{"compound": "MnBi2Te4", "space_group": "R-3m", "system": "free-standing 2D crystal, 2L", "method": "LDA (VWN)", "theoretical E_gap [eV]": 0.30, "expt.": "MnBi2Te4 (R-3m): band gap = 0.06 eV (film, 2 layers, 7 eV laser ARPES)"}
{"compound": "glaserite K3NaS2O8", "method": "HSE03", "theoretical E_gap [eV]": 7.14}